Calculated properties

Experimentally, Si (Fd-3m) has a linear thermal expansion coefficient of 2.6 10⁻⁶/K (300 K). At the r2SCAN, quasi-harmonic to first order level, diamond cubic Si (Fd-3m) shows a thermal expansion coefficient along the c axis at room temperature calculated with r2SCAN of 2.9 ppm/K. Experiment gives ScBO3 (R-3c) a linear thermal expansion coefficient of 9.72 10⁻⁶/K (calcite type, along c, 298 K). According to r2SCAN, quasi-harmonic to first order, calcite-type scandium borate has a thermal expansion coefficient along the c axis at room temperature calculated with r2SCAN of 10.9 ppm/K. At the r2SCAN+rVV10, quasi-harmonic to first order level, 2H-tungsten disulfide shows a thermal expansion coefficient along the c axis at room temperature calculated with r2SCAN of 7.4 ppm/K. At the r2SCAN, quasi-harmonic to first order level, LaCuO2 (No. 194) shows a thermal expansion coefficient along the c axis at room temperature calculated with r2SCAN of 3.6 ppm/K. According to r2SCAN, quasi-harmonic to first order, terbium niobate (TbNbO4) (No. 13) has a thermal expansion coefficient along the c axis at room temperature calculated with r2SCAN of 4.1 ppm/K. In the lab, BaCeO3 (Pnma) shows a linear thermal expansion coefficient of 11.2 10⁻⁶/K (298 to 1000 K). At the r2SCAN, quasi-harmonic to first order level, BaCeO3 (Pnma) shows a thermal expansion coefficient along the c axis at room temperature calculated with r2SCAN of 9.9 ppm/K. According to r2SCAN, quasi-harmonic to first order, ordered Sr0.5Ca0.5ZrO3 (No. 26) has a thermal expansion coefficient along the c axis at room temperature calculated with r2SCAN of 1.7 ppm/K. According to r2SCAN, quasi-harmonic to first order, triclinic magnesium pyroborate has a thermal expansion coefficient along the c axis at room temperature calculated with r2SCAN of 8.6 ppm/K. At the r2SCAN, quasi-harmonic to first order level, Sr4Dy2NiAl2O11 (No. 12) shows a thermal expansion coefficient along the c axis at room temperature calculated with r2SCAN of 9.1 ppm/K.